DFT results

Crystal; Symmetry; Case; Functional; Remark; Result; measured
Ca₂Mn₂SbAs₂; C2/m, #12; -; PBE; -; "length of lattice vector a 15.76 angstrom; unit cell dimension b 4.216 angstrom; c-axis length 11.95 angstrom; angle β between the conventional lattice vectors a and c 124.5 °"; -
CsLuS₂; P6₃/mmc, #194; ε_biax = -3% in the (0001) plane; PBEsol; -; "length of lattice vector a 3.834 angstrom; c-axis length 16.04 angstrom; crystal density 6.048 g cm⁻³; mean nearest-neighbour (NN) spacing 2.837 angstrom; d_min(Cs–first shell) 3.363 angstrom; d_max from Cs to its first coordination shell 3.363 angstrom"; unstrained CsLuS2 (P63/mmc): a = 3.98 Å
Mn₂Sb; P4/nmm, #129; -; PBEsol; not the ground state; "length of lattice vector a 3.866 angstrom; crystal density 8.250 g cm⁻³; d_min(Sb–first shell) 2.651 angstrom; d_max from Sb to its first coordination shell 2.734 angstrom"; a = 4.078, c = 6.557 Å (Cu2Sb type), density = 7 g/cm³ (tetragonal, 298 K)
Rb₄K₂Co₂O₅; C2/m, #12; -; PBE+U; -; "length of lattice vector a 6.915 angstrom; unit cell dimension b 11.97 angstrom; c-axis length 6.874 angstrom; angle β between the conventional lattice vectors a and c 91.20 °"; -
Pb₃GeSSe₂Te; -; two-dimensional crystal, uniaxially strained by +1.5% along a shortest lattice vector; PBE; -; "length of lattice vector a 4.399 angstrom; unit cell dimension b 8.621 angstrom; mean nearest-neighbour (NN) spacing 2.754 angstrom; vertical distance between the top and bottom atoms 3.137 angstrom; d_min(Pb–first shell) 2.791 angstrom; d_max from Pb to its first coordination shell 3.254 angstrom"; -
Re4Ni8Ga3Ge; R-3m; -; PBE; -; "length of lattice vector a 4.135 angstrom; c-axis length 41.33 angstrom"; -
CsKNiF₆; F4̄3m, #216; -; PBEsol; -; "length of lattice vector a 8.549 angstrom; crystal density 3.665 g cm⁻³; mean nearest-neighbour (NN) spacing 2.069 angstrom"; -
hexagonal CrSi₂; -; pressurized to 1.5 GPa; r2SCAN; -; "length of lattice vector a 4.356 angstrom; c-axis length 6.303 angstrom; crystal density 5.202 g cm⁻³; mean nearest-neighbour (NN) spacing 2.448 angstrom; d_min(Si–first shell) 2.447 angstrom; d_max from Si to its first coordination shell 2.519 angstrom"; "CrSi2 (C40, P6222) at ambient pressure: density = 5 g/cm³ (pycnometry); CrSi2 (hexagonal CrSi2 type, P6222) at ambient pressure: a = 4.428, c = 6.369 Å (300 K)"
GaAlO₃; R3c, #161; -0.5% strain applied along the [11̄00] axis; PBEsol; -; "length of lattice vector a 4.871 angstrom; c-axis length 13.21 angstrom; crystal density 5.292 g cm⁻³; mean nearest-neighbour (NN) spacing 1.882 angstrom; d_min(O–first shell) 1.873 angstrom; d_max from O to its first coordination shell 2.093 angstrom"; -
Er7Mn4C9; C2/m; -; PBE; -; "length of lattice vector a 11.21 angstrom; unit cell dimension b 4.951 angstrom; c-axis length 11.21 angstrom; angle β between the conventional lattice vectors a and c 110.1 °"; -
SrMgH4; Cmc21; -; PBE; -; "length of lattice vector a 3.958 angstrom; unit cell dimension b 13.57 angstrom; c-axis length 5.615 angstrom; crystal density 2.555 g cm⁻³; mean nearest-neighbour (NN) spacing 2.011 angstrom; d_min(Sr–first shell) 2.437 angstrom"; a = 3.966, b = 13.685, c = 5.575 Å (295 K, neutron powder diffraction, on the paper's own axes)
ZnSiAsSb; R3m, #160; -; PBE; -; "length of lattice vector a 4.171 angstrom; c-axis length 20.42 angstrom; crystal density 4.697 g cm⁻³; mean nearest-neighbour (NN) spacing 2.528 angstrom; d_min(As–first shell) 2.499 angstrom; d_max from As to its first coordination shell 2.561 angstrom"; -
CuMnSb; I4̄m2, #119; -; PBE; -; "length of lattice vector a 4.321 angstrom; c-axis length 6.056 angstrom; crystal density 7.058 g cm⁻³; mean nearest-neighbour (NN) spacing 2.638 angstrom"; -
ordered Ta₀.₅Nb₀.₅N; P6̄m2, #187; -; PBE; -; "length of lattice vector a 2.955 angstrom; c-axis length 5.781 angstrom; crystal density 11.47 g cm⁻³; mean nearest-neighbour (NN) spacing 2.233 angstrom"; -
stannite Cu₂ZnGeSe₄; I4̄2m, #121; ε_biax = +3% in the (001) plane; PBEsol; -; "length of lattice vector a 5.729 angstrom; c-axis length 10.67 angstrom; crystal density 5.509 g cm⁻³; mean nearest-neighbour (NN) spacing 2.406 angstrom; d_min(Ge–first shell) 2.438 angstrom; d_max from Ge to its first coordination shell 2.438 angstrom"; unstrained Cu2ZnGeSe4 (stannite, I-42m): a = 5.62, c = 11.06 Å, density = 5.549 g/cm³ (300 K, X-ray)
LuFe₂; Fd3̄m, #227; -; PBEsol; -; "length of lattice vector a 7.009 angstrom; crystal density 11.06 g cm⁻³; mean nearest-neighbour (NN) spacing 2.621 angstrom"; a = 7.217 Å (MgCu2 type)